r2SCAN predicts that trigonal HfWNbC3 [P-3m1] (at p = 15 GPa) has a volume of 10.8 Å³/atom.

PET-MAD-S 1.6 (machine-learned potential) gives AgLi3Se2 [R-3m] a volume of 17.7 Å³/atom.

PBE+D3(BJ) gives Mo2Se3Te [P3m1] (-1.2% uniaxial strain along [11-20]) a volume of 20.6 Å³/atom.

rev-vdW-DF2 gives hexagonal WReS4 [P-6m2] a volume of 17.8 Å³/atom.

PBE gives AuAg2Sb [P-6m2] a volume of 20.6 Å³/atom.

PBE+D3 gives PbHgS2 [R3m] a volume of 24.0 Å³/atom.

PET-OMat-S (machine-learned potential) gives cubic perovskite cesium lead tribromide (at p = 2 GPa) a volume of 39.7 Å³/atom. In experiments on CsPbBr3 (Pm-3m) at ambient pressure, the volume is 40.45 Å³/atom (diffraction).

PET-OMAD-S (machine-learned potential) predicts that orthorhombic ordered Hf0.5Ti0.5Si [Pmc2_1] (+1% (001) biaxial strain) has a volume of 15.9 Å³/atom.

LDA gives tetragonal perovskite barium titanium oxide (-3% (100) biaxial strain) (remark: doubtful) a volume of 11.8 Å³/atom. Experimentally, unstrained BaTiO3 (P4mm) has a volume of 12.81 Å³/atom (298 K, diffraction).

optB88-vdW gives orthorhombic ordered Ge0.5Si0.5O2 [C222_1] a volume of 13.3 Å³/atom.

PBEsol predicts that trigonal ScY2N3 [P-3m1] has a volume of 13.3 Å³/atom.

PBE gives tetragonal ordered HfGe0.5Si0.5O4 [I-4] (-3% (110) biaxial strain) a volume of 9.9 Å³/atom.

MACE-MPA-0 (machine-learned potential) predicts that orthorhombic Ba2SrTi3O9 [Amm2] (uniaxial strain ε = -2.25% along [100]) has a volume of 13.1 Å³/atom.

EAM (force field) gives orthorhombic Mg3Cu5 [C222] (uniaxial strain ε = -1% along [001]) a volume of 16.0 Å³/atom.

revPBE+D3(BJ) gives Bi2TeSe [P3m1] (+1.5% biaxial strain in the (0001) plane) a volume of 30.9 Å³/atom.

PET-OMat-S (machine-learned potential) predicts that trigonal ordered Cd0.5Zn0.5S [P3m1] has a volume of 23.1 Å³/atom.